{"compound": "Ag2ZnGeTe4", "space_group": "I-4", "method": "GW (G0W0@r2SCAN)", "calculated smallest valence-to-conduction band separation at the same k-point [eV]": 0.98, "calculated band gap including spin-orbit coupling [eV]": 0.81, "calculated E_g^dir (with SOC) [eV]": 0.81}
{"compound": "tetragonal Pd4TiZr2Sb4", "space_group": "#121", "method": "GW (G0W0@r2SCAN)", "calculated smallest valence-to-conduction band separation at the same k-point [eV]": 1.00, "calculated band gap including spin-orbit coupling [eV]": 0.72, "calculated E_g^dir (with SOC) [eV]": 0.96}
{"compound": "monoclinic BiCa3Na2O6", "space_group": "#12", "method": "HSE", "calculated smallest valence-to-conduction band separation at the same k-point [eV]": 1.18, "calculated band gap including spin-orbit coupling [eV]": 1.10}
{"compound": "monoclinic W2InCuO8", "space_group": "#15", "method": "GW (G0W0@r2SCAN)", "calculated smallest valence-to-conduction band separation at the same k-point [eV]": 1.22, "calculated band gap including spin-orbit coupling [eV]": 1.15, "calculated E_g^dir (with SOC) [eV]": 1.20}
{"compound": "orthorhombic ordered FeTe0.75Se0.25", "space_group": "#35", "method": "HSE", "calculated smallest valence-to-conduction band separation at the same k-point [eV]": 1.37, "calculated band gap including spin-orbit coupling [eV]": 1.35}
{"compound": "orthorhombic Ba4NBr3", "space_group": "#31", "method": "HSE", "calculated smallest valence-to-conduction band separation at the same k-point [eV]": 1.11}
{"compound": "FeZrF6", "space_group": "Immm", "method": "GW (G0W0@r2SCAN)", "calculated smallest valence-to-conduction band separation at the same k-point [eV]": 4.68}
{"compound": "monoclinic CrO2F2", "space_group": "#12", "method": "HSE", "calculated smallest valence-to-conduction band separation at the same k-point [eV]": 2.75}
{"compound": "triclinic La2Si2O7", "space_group": "#1", "method": "GW (G0W0@r2SCAN)", "calculated smallest valence-to-conduction band separation at the same k-point [eV]": 7.13, "calculated band gap including spin-orbit coupling [eV]": 7.12, "calculated E_g^dir (with SOC) [eV]": 7.12}
{"compound": "Fe2VAl", "space_group": "Fm-3m", "method": "GW (G0W0@HSE06)", "calculated smallest valence-to-conduction band separation at the same k-point [eV]": 0.53}
{"compound": "monoclinic PuBaLiS3", "space_group": "#11", "method": "HSE", "calculated smallest valence-to-conduction band separation at the same k-point [eV]": 1.62}
{"compound": "hexagonal V2Ba3O3S4", "space_group": "#173", "method": "HSE", "calculated smallest valence-to-conduction band separation at the same k-point [eV]": 2.13}
{"compound": "Cu2MgSnTe4", "space_group": "I-4", "method": "GW (G0W0@HSE06)", "calculated smallest valence-to-conduction band separation at the same k-point [eV]": 1.04, "calculated band gap including spin-orbit coupling [eV]": 0.84, "calculated E_g^dir (with SOC) [eV]": 0.87}
{"compound": "calcite-type VBO3", "method": "GW (G0W0@r2SCAN)", "calculated smallest valence-to-conduction band separation at the same k-point [eV]": 1.47, "calculated band gap including spin-orbit coupling [eV]": 1.40}
{"compound": "stannite InZn2CuS4", "space_group": "#121", "method": "GW (G0W0@r2SCAN)", "calculated smallest valence-to-conduction band separation at the same k-point [eV]": 2.10, "calculated band gap including spin-orbit coupling [eV]": 2.08, "calculated E_g^dir (with SOC) [eV]": 2.08}
{"compound": "orthorhombic Cu2SiO3", "space_group": "#44", "method": "GW (G0W0@r2SCAN)", "calculated smallest valence-to-conduction band separation at the same k-point [eV]": 2.54, "calculated band gap including spin-orbit coupling [eV]": 2.35, "calculated E_g^dir (with SOC) [eV]": 2.52}
{"compound": "trigonal CoCeLi2H8", "space_group": "#164", "method": "HSE", "calculated smallest valence-to-conduction band separation at the same k-point [eV]": 2.81}
{"compound": "TiFeIrAl", "space_group": "F-43m", "method": "GW (G0W0@r2SCAN)", "calculated smallest valence-to-conduction band separation at the same k-point [eV]": 0.60, "QP renormalization factor Z_VBM": 0.72, "calculated band gap including spin-orbit coupling [eV]": 0.51, "calculated E_g^dir (with SOC) [eV]": 0.58}
{"compound": "tetragonal MoOF2", "space_group": "#87", "method": "HSE", "calculated smallest valence-to-conduction band separation at the same k-point [eV]": 1.82}
{"compound": "monoclinic AuCuSe4", "space_group": "#11", "experiment": "optical gap 0.52 eV (roughly, at room temperature, by diffuse reflectance)", "method": "GW (G0W0@HSE06)", "calculated smallest valence-to-conduction band separation at the same k-point [eV]": 1.20, "calculated band gap including spin-orbit coupling [eV]": 0.62, "calculated E_g^dir (with SOC) [eV]": 1.22}
{"compound": "triclinic MoIrSe4", "space_group": "#1", "method": "r2SCAN+rVV10", "calculated smallest valence-to-conduction band separation at the same k-point [eV]": 0.90, "calculated band gap including spin-orbit coupling [eV]": 0.73}
{"compound": "tetragonal ZnCu2GeSe4", "space_group": "#82", "system": "geometry optimized with r2SCAN", "experiment": "band gap 1.38 eV (powder, diffuse reflectance)", "method": "G0W0@HSE06", "calculated smallest valence-to-conduction band separation at the same k-point [eV]": 1.37}
{"compound": "orthorhombic VCsO3", "space_group": "#57", "system": "geometry optimized with r2SCAN", "method": "G0W0@HSE06", "calculated smallest valence-to-conduction band separation at the same k-point [eV]": 5.91}
{"compound": "cubic MoCu2O4", "space_group": "#227", "method": "GW (G0W0@r2SCAN)", "calculated smallest valence-to-conduction band separation at the same k-point [eV]": 1.39, "QP renormalization factor Z_VBM": 0.57, "quasiparticle residue at the bottom of the conduction band": 0.68, "calculated band gap including spin-orbit coupling [eV]": 1.36, "calculated E_g^dir (with SOC) [eV]": 1.36}
{"compound": "perovskite YbRbF3", "method": "HSE", "calculated smallest valence-to-conduction band separation at the same k-point [eV]": 1.08}
{"compound": "triclinic Ti2ScLi3S6", "space_group": "#2", "method": "HSE", "calculated smallest valence-to-conduction band separation at the same k-point [eV]": 1.35}
{"compound": "marcasite FeS2", "space_group": "#58", "method": "GW (G0W0@r2SCAN)", "calculated smallest valence-to-conduction band separation at the same k-point [eV]": 1.67, "QP renormalization factor Z_VBM": 0.72, "quasiparticle residue at the bottom of the conduction band": 0.69}
{"compound": "orthorhombic AmLiCsO3", "space_group": "#63", "method": "HSE", "calculated smallest valence-to-conduction band separation at the same k-point [eV]": 1.84}
{"compound": "Ag2HgSnTe2Se2", "space_group": "C2", "method": "GW (G0W0@HSE06)", "calculated smallest valence-to-conduction band separation at the same k-point [eV]": 0.64}
{"compound": "monoclinic ScPdLaSe3", "space_group": "#11", "method": "GW (G0W0@HSE06)", "calculated smallest valence-to-conduction band separation at the same k-point [eV]": 0.49}
{"compound": "AgSbS", "space_group": "Pnma", "method": "GW (G0W0@HSE06)", "calculated smallest valence-to-conduction band separation at the same k-point [eV]": 1.17, "calculated band gap including spin-orbit coupling [eV]": 1.07, "calculated E_g^dir (with SOC) [eV]": 1.13}
{"compound": "cubic Sc2Ni2O7", "space_group": "#227", "method": "GW (G0W0@r2SCAN)", "calculated smallest valence-to-conduction band separation at the same k-point [eV]": 1.65}